compound & symmetry & case & expt. & functional & atomic volume [Å^3/atom] \\
\hline
MnGe & P6/mmm & no spin & - & HSE12s & 14.6 \\
Nb$_{7}$Cu intermetallic & I4/mmm & - & - & vdW-DF3-opt1 & 17.0 \\
Co4N & Pm-3m & - & - & WC & 10.0 \\
Ca4Mn4P4CN3 & I4mm & - & - & GGA-PBEsol & 13.6 \\
Cd2 Pt1 S1 Se2 & P$\bar{3}$m1 & - & - & LDA & 19.4 \\
Ni$_{2}$AuZn intermetallic & P4/mmm & at 5 GPa & - & r²SCAN & 12.5 \\
B20 NiSi & - & - & NiSi (Pnma): volume = 12.10 Å³/atom (diffraction) & r²SCAN & 11.1 \\
uranium antimonide (USb) & P6$_{3}$/mmc & wurtzite starting geometry & USb (Fm-3m): volume = 29.85 Å³/atom (diffraction) & PET-OMat-S (machine-learned potential) & 38.7 \\
Cu$_{2}$NiSn intermetallic & R3m & at 5 GPa & Cu2NiSn (Fm-3m) at ambient pressure: volume = 13.26 Å³/atom (diffraction) & HSE & 13.3 \\
Nb6MnIn & Pm-3 & - & - & r²SCAN & 17.4 \\
Fe$_{2}$MnPd intermetallic & Fm$\bar{3}$m & at 20 GPa & - & SevenNet-l3i5 (machine-learned potential) & 11.7 \\
YAgAl & P-6m2 & - & - & PET-OMat-S (machine-learned potential) & 21.9 \\
KTaO3 & Cmmm & - & KTaO3 (Pm-3m): volume = 12.69 Å³/atom (298 K, diffraction) & PET-OMat-S (machine-learned potential) & 13.8 \\
rock-salt InAs & - & at 2 GPa & InAs (F-43m) at ambient pressure: volume = 27.79 Å³/atom (diffraction) & LAK & 23.6 \\
Hf3Zr2RuN6 & P3m1 & - & - & r²SCAN & 11.9 \\
lithium vanadium ruthenium silicide (LiVRuSi) & F$\bar{4}$3m & - & - & HSE & 12.2 \\
Fe2 Ge1 P1 Y1 & I4mm & - & - & r²SCAN & 14.7 \\
MnCo$_{7}$ intermetallic & Fm$\bar{3}$m & ε$_{biax}$ = -1% in the (110) plane & - & GGA-PBEsol & 10.4 \\
As1 Ga3 P1 Sb1 & P3m1 & P3m1 ordered phase, 8% dissimilar pairs & - & r²SCAN & 23.9 \\
TiRuCo2Si5 & P3m1 & - & - & r²SCAN & 13.8 \\
barium lanthanum tantalum oxide (Ba$_{2}$LaTaO$_{6}$) & R$\bar{3}$ & - & - & vdW-DF-C09 & 16.0 \\
Zr$_{5}$Ru$_{4}$Co intermetallic & P4/mmm & at 12 GPa & - & r²SCAN & 16.1 \\
As1 Ge3 Mo1 V1 & Cm & - & - & r²SCAN & 14.9 \\
fcc Ag & - & - & volume = 17.05 Å³/atom (293 K, diffraction) & WC & 16.8 \\